{"formula": "As3Nb4P3Ta2", "sg": "#8", "xc": "PET-OMAD-S (machine-learned potential)", "remark": "without LO-TO splitting", "highest phonon wavenumber at q = 0 (without LO–TO splitting) [cm^-1]": 395}
{"formula": "Ag7Ge", "sg": "#225", "case": "-0.5% biaxial strain in the (001) plane", "xc": "GFN1-xTB (tight binding)", "energy difference ΔE with respect to the unstrained lattice [meV/atom]": 0.071, "direction-averaged in-plane stress σip (positive for tension) [GPa]": -0.218}
{"formula": "Ga3Rh4Zr", "sg": "#166", "case": "+2% biaxial strain in the (0001) plane", "xc": "BEEF-vdW", "density of states within about 0.2 eV of the Fermi energy [states/eV per atom]": 0.608}
{"formula": "GdScSi", "sg": "#139", "case": "+1.5% biaxial strain in the (001) plane", "xc": "MACE-MPA-0 (machine-learned potential)", "atomic volume [Å3/atom]": 23.6}
{"formula": "CrIr9Sc2", "sg": "#123", "xc": "PET-OMat-S (machine-learned potential)", "arithmetic mean of the Voigt and Reuss shear moduli [GPa]": 138.6, "modulus of elasticity (Hill average) [GPa]": 349.8, "C11 [GPa]": 372.5, "C12 [GPa]": 185.7, "C13 [GPa]": 176.4, "C33 [GPa]": 379.6}
{"formula": "BiMn2Na3O6", "sg": "#5", "case": "+1.5% biaxial strain in the (001) plane", "xc": "HSE", "calculated direct gap Eg,dir [eV]": 2.419, "maximum local spin moment [μB]": 3.762}
{"formula": "1T-Se2Ti", "case": "+0.75% uniaxial strain along [1-100]", "xc": "vdW-DF", "calculated electronic band gap [eV]": 0.00, "observed": "unstrained Se2Ti (1T, normal (undistorted) phase, P-3m1): band gap 0.08 eV (single crystal, ARPES)"}
{"formula": "Pb2CdSnSe2S2", "sg": "Pm", "case": "-0.8% biaxial strain in the (100) plane", "xc": "r²SCAN", "a-axis lattice constant [Å]": 7.337, "length of lattice vector b [Å]": 4.151, "c lattice constant [Å]": 20.20, "D_calc [g cm⁻³]": 7.024, "⟨dNN⟩ [Å]": 2.869, "minimum first-shell coordination distance d_min of Pb [Å]": 2.908}
{"formula": "Ba2WAlO6", "sg": "Fm-3m", "xc": "optPBE-vdW", "K0 [GPa]": 166}
{"formula": "chalcopyrite AgGaS2", "xc": "PET-OMat-S (machine-learned potential)", "C44 [GPa]": 26.29, "isotropic Poisson ratio (VRH)": 0.349, "longitudinal sound velocity vl (polycrystalline) [km/s]": 4.389, "polycrystalline transverse sound velocity [km/s]": 2.115, "elastic Debye temperature θD [K]": 252.2, "observed": "C44 24.1 GPa (tetragonal, single crystal, 298 K), Poisson's ratio 0.37, Debye temperature 255 K"}
{"formula": "Cd7S3Te4", "sg": "R3m", "xc": "HSE", "calculated electronic band gap [eV]": 0.84}
{"formula": "N2TaW", "sg": "#44", "xc": "HSE", "calculated electronic band gap [eV]": 0.00}
{"formula": "MnP-type TeZr", "case": "+4.5% shear strain between [010] and [001]", "xc": "r²SCAN", "⟨dNN⟩ [Å]": 2.886, "minimum first-shell coordination distance d_min of Zr [Å]": 2.886, "first-shell Zr bond distance (max.) [Å]": 3.327}
{"formula": "Al3As6BGa2", "sg": "#8", "case": "+2.4% biaxial strain in the (010) plane", "xc": "r²SCAN", "a-axis lattice constant [Å]": 20.80, "length of lattice vector b [Å]": 3.864, "c lattice constant [Å]": 6.965, "D_calc [g cm⁻³]": 4.276, "⟨dNN⟩ [Å]": 2.358, "minimum first-shell coordination distance d_min of As [Å]": 2.161}
{"formula": "K2BaTa2O7", "sg": "I4/mmm", "xc": "HLE17", "electron band mass [m_0]": 0.51}
{"formula": "Cu4P3S4", "sg": "#2", "xc": "HSE", "calculated electronic band gap [eV]": 2.00}
{"formula": "rosiaite-type O6PbSb2", "case": "+1.5% uniaxial strain along [1-100]", "xc": "GGA-PBEsol", "static εr": 16.4}
{"formula": "CaIn2GeO6", "sg": "R-3", "xc": "GGA-PBEsol", "calculated electronic band gap [eV]": 2.34}
{"formula": "AsNpS", "sg": "#129", "case": "+1% biaxial strain in the (001) plane", "xc": "GGA-PBEsol", "density of states within about 0.2 eV of the Fermi energy [states/eV per atom]": 1.809, "spin polarization near the Fermi level [%]": 85.41, "maximum local spin moment [μB]": 3.552, "energy difference ΔE with respect to the unstrained lattice [meV/atom]": 3.279, "direction-averaged in-plane stress σip (positive for tension) [GPa]": 2.687}
{"formula": "kawazulite (Bi2SeTe2)", "case": "+1.5% uniaxial strain along [1-100], other dimensions held", "xc": "DD-r²SCANH", "calculated direct gap Eg,dir [eV]": 0.627, "observed": "Bi2SeTe2 (R-3m): band gap 0.3 eV (n-type)"}
{"formula": "ScPt5As", "sg": "P4/mmm", "xc": "HSE", "remark": "without LO-TO splitting", "highest phonon wavenumber at q = 0 (without LO–TO splitting) [cm^-1]": 272}
{"formula": "As3GaIn3P", "sg": "#156", "case": "+1.5% biaxial strain in the (0001) plane", "xc": "r²SCAN", "atomic volume [Å3/atom]": 27.0}
{"formula": "SnVS2Se2", "sg": "P-3m1", "xc": "rMS-RPBEl", "calculated electronic band gap [eV]": 0.00}
{"formula": "TaCoGe2", "sg": "P4/nmm", "xc": "HSEsol", "density of states within about 0.2 eV of the Fermi energy [states/eV per atom]": 0.302}
{"formula": "AlB2N3", "sg": "P-3m1", "xc": "r²SCAN+rVV10", "atomic volume [Å3/atom]": 11.0}
{"formula": "GdHS", "sg": "#129", "case": "at 2 GPa", "xc": "GGA-PBEsol", "(V − V0)/V0 [%]": -2.166}
{"formula": "CaPdSr3", "sg": "#107", "case": "on the lattice of BaSr3Pd", "xc": "GGA-PBEsol", "calculated electronic band gap [eV]": 0.00}
{"formula": "KUF6", "sg": "R-3", "xc": "HSE", "E_f [eV/atom]": -3.71, "observed": "KUF6 (C2/m): formation enthalpy -2715 kJ/mol (298.15 K, solution calorimetry)"}
{"formula": "FeMn2Pt9", "sg": "#164", "xc": "PBEsol+SOC", "density of states within about 0.4 eV of the Fermi energy [states/eV per atom]": 0.851, "maximum local spin moment [μB]": 3.716, "maximum absolute site-resolved orbital moment m_orb [μB]": 0.052}
{"formula": "C6H4Br2O2Te", "sg": "#7", "xc": "PBEsol+D3(BJ)", "calculated electronic band gap [eV]": 2.39}
{"formula": "CaCs2Mn2Te4", "sg": "#12", "case": "+1.6% biaxial strain in the (010) plane", "xc": "r²SCAN", "remark": "doubtful", "electron band mass [m_0]": 3.32}
{"formula": "ordered W0.5Mo0.5O3", "case": "freestanding sheet", "xc": "GW (G0W0@PBE)", "calculated electronic band gap [eV]": 3.55}